Simulation summary

Calculations on beta-LiGaO<sub>2</sub> (with r2SCAN cell and atomic positions) with r²SCAN with independent particles and G0W0's gap, at long wavelengths yield an optical refractive index of 1.67 and a n<sub>max</sub> − n<sub>min</sub> of 0.0100. In experiments on it, the refractive index is 1.7477 (single crystal, at 500 nm, least principal value). With BEEF-vdW, we obtain for L12 ScAl<sub>3</sub> in Pm-3m an isotropic shear modulus of 73.1 GPa, an orientation-averaged Young's modulus of 173 GPa, a ν (polycrystalline) of 0.181, an elastic constant C<sub>11</sub> of 186 GPa, an elastic constant C<sub>12</sub> of 42.1 GPa and an elastic constant C<sub>13</sub> of 42.1 GPa. Experimentally, ScAl3 (Pm-3m) has a shear modulus of 68.4 GPa (polycrystal, ultrasonic pulse echo), a Young's modulus of 166 GPa (295 K) and a Poisson's ratio of 0.201. Calculations on scheelite-type BaWO<sub>4</sub> with B3LYP yield a unit cell dimension a of 5.710 Å and a c lattice constant of 12.911 Å. Measurements on it find a = 5.615, c = 12.733 Å (powder, diffraction). Calculations on CsOs2O6 in Fd-3m with revPBE yield a spin magnetic moment of Os of 0.00 μ_B. Calculations on rutile SnO2 in P42/mnm with r²SCAN+rVV10 (remark: without LO-TO splitting) yield a highest optical phonon frequency at Γ of 772 1/cm. Experiment gives SnO2 (P42/mnm) a highest zone-centre phonon of 782 cm⁻¹ (rutile, single crystal, B2g, Raman active). Calculations on c-Zr3N4 in I-43d with rVV10 yield a unit cell dimension a of 6.847 Å. When it is measured, a = 6.74 Å (powder). Calculations on cubic YB<sub>6</sub> in Pm-3m with vdW-DF2 yield a bulk modulus K of 165 GPa. When YB6 (Pm-3m) is measured, the bulk modulus is 165.9 GPa (cubic CaB6-type, 300 K, synchrotron X-ray diffraction in diamond anvil cell). Calculations on CoCr<sub>2</sub>O<sub>4</sub> spinel with PBEsol yield a unit cell dimension a of 8.217 Å. Experiment gives it a = 8.34 Å (H1_1 (spinel type), diffraction). With revPBE, we obtain for tetragonal BiOI (remark: it relaxed far from the starting structure) a unit cell dimension a of 4.061 Å and a c lattice constant of 12.343 Å. In experiments on BiOI (P4/nmm), a = 3.994, c = 9.155 Å (295 K, diffraction). Calculations on cubic Laves phase ZrZn<sub>2</sub> with r²SCAN0 yield a net magnetization of 0.38 μB per atom. In the lab, it shows a saturation moment per atom of 0.05667 μB (quoted from earlier work). Calculations on CsCl-type TiFe with optB88-vdW yield an elastic constant C<sub>33</sub> of 390 GPa, an elastic constant C<sub>44</sub> of 72.4 GPa and an elastic constant C<sub>66</sub> of 72.4 GPa. In experiments on it, the C44 is 74.9 GPa (B2 (CsCl type), ultrasonic resonance and velocity). With revPBE+D3, we obtain for hexagonal Cr<sub>2</sub>GaC in P6<sub>3</sub>/mmc (remark: in its own antiferromagnetic order) a net magnetization of 0.00 μB per atom. With r2SCAN, we obtain for cubic EuO in Fm-3m a bulk modulus K of 107 GPa. As measured, it has a bulk modulus of 118 GPa (high-pressure compression). With HSEsol, we obtain for monoclinic BaSnS<sub>2</sub> in P2<sub>1</sub>/c an atomic volume of 28.2 Å³/atom. As measured, it has a volume of 28.57 Å³/atom (diffraction). Calculations on FeSi-type OsSi in P2<sub>1</sub>3 with RPBE yield an atomic volume of 13.9 Å³/atom. As measured, it has a volume of 13.22 Å³/atom (diffraction). Calculations on orthorhombic perovskite BaZrS<sub>3</sub> with HSE06+D3 (remark: of the electrons alone, at long wavelengths) yield an optical refractive index of 2.78 and a n<sub>max</sub> − n<sub>min</sub> of 0.0257.